{"formula": "tricobalt boride (Co₃B)", "sg": "Pnma", "measured": "ordered moment = 1.116 μB (for Co, saturation magnetization)", "xc": "HSE06", "density of states within about 0.4 eV of the Fermi level [states/eV per atom]": 0.325, "spin polarisation near the Fermi level [%]": -39.42, "largest spin moment on one atom [μB]": 1.818}
{"formula": "La₄Cu₈As₅P", "sg": "C2", "xc": "HSE06", "remark": "doubtful: the cells may differ in a second way, such as a distortion that only some of them made, so their differences needn't come from the stated change", "density of states within about 0.4 eV of the Fermi level [states/eV per atom]": 0.330}
{"formula": "Fe₂CoPt₇Ni₄", "sg": "P4mm", "xc": "r²SCAN", "density of states within about 0.4 eV of the Fermi level [states/eV per atom]": 0.893, "spin polarisation near the Fermi level [%]": -59.26, "shear modulus (Hill average) [GPa]": 98.82, "Young's modulus (Hill average) [GPa]": 259.2, "elastic constant C11 [GPa]": 394.9, "elastic constant C12 [GPa]": 123.7}
{"formula": "MoPd9Ag2", "sg": "P4/mmm", "case": "neutral O interstitial, 24-atom cell", "xc": "HSE06", "density of states within about 0.4 eV of the Fermi level [states/eV per atom]": 0.472}
{"formula": "Y3Sn7", "sg": "Cmmm", "case": "neutral Sn vacancy (site 3 of 4), 30-atom cell", "xc": "r2SCAN+D3(BJ)-ATM", "density of states within about 0.4 eV of the Fermi level [states/eV per atom]": 0.367}
{"formula": "Nb₂W₂SeTe₇", "sg": "P3m1", "xc": "rSCAN", "density of states within about 0.4 eV of the Fermi level [states/eV per atom]": 0.481}
{"formula": "Cs₄NiO₄", "sg": "C2/m", "xc": "optPBE-vdW", "density of states within about 0.4 eV of the Fermi level [states/eV per atom]": 0.662, "spin polarisation near the Fermi level [%]": -76.61, "largest spin moment on one atom [μB]": 0.851}
{"formula": "Ba₄Sr₅Ir", "sg": "I4/mmm", "case": "neutral barium-site vacancy, supercell size: 30 atoms", "xc": "r2SCAN+SOC", "density of states within about 0.4 eV of the Fermi level [states/eV per atom]": 1.111}
{"formula": "C15 ThOs₂", "case": "copper-for-osmium substitution, 1/16 substitution", "xc": "MS0", "density of states within about 0.4 eV of the Fermi level [states/eV per atom]": 0.951}
{"formula": "Ni₄AuAl₃", "sg": "P4/mmm", "case": "lead-for-aluminum substitution (site 1 of 3), 1/12 substitution", "xc": "HSE12s", "density of states within about 0.4 eV of the Fermi level [states/eV per atom]": 0.331}
{"formula": "WPt9In2", "sg": "P4/mmm", "case": "Zn substituting for Pt (site 1 of 4), 2.78% Zn", "xc": "HSE06", "density of states within about 0.4 eV of the Fermi level [states/eV per atom]": 0.322}
{"formula": "ordered V₃Te₀.₅Se₁.₅", "sg": "Amm2", "xc": "r2SCAN+D3(BJ)", "density of states within about 0.4 eV of the Fermi level [states/eV per atom]": 0.727, "energy of mixing from V3Te2 and V3Se2 in the I4/mmm structure [meV/atom]": 7.420}
{"formula": "Ti₃Nb₂CN₄", "sg": "I4mm", "xc": "HISS", "density of states within about 0.4 eV of the Fermi level [states/eV per atom]": 0.297}
{"formula": "MgIr₃", "sg": "I4/mmm", "xc": "PBEsol", "density of states within about 0.4 eV of the Fermi level [states/eV per atom]": 0.676}
{"formula": "β-molybdenum diboride", "case": "nitrogen-for-boron substitution (site 2 of 2), 1/16 substitution", "xc": "OFR2", "density of states within about 0.4 eV of the Fermi level [states/eV per atom]": 0.354}
{"formula": "La₃Au₈Al₃", "sg": "P1̄", "case": "neutral aluminum-site vacancy (5-fold site), supercell size: 28 atoms", "xc": "PBEsol", "density of states within about 0.4 eV of the Fermi level [states/eV per atom]": 0.535}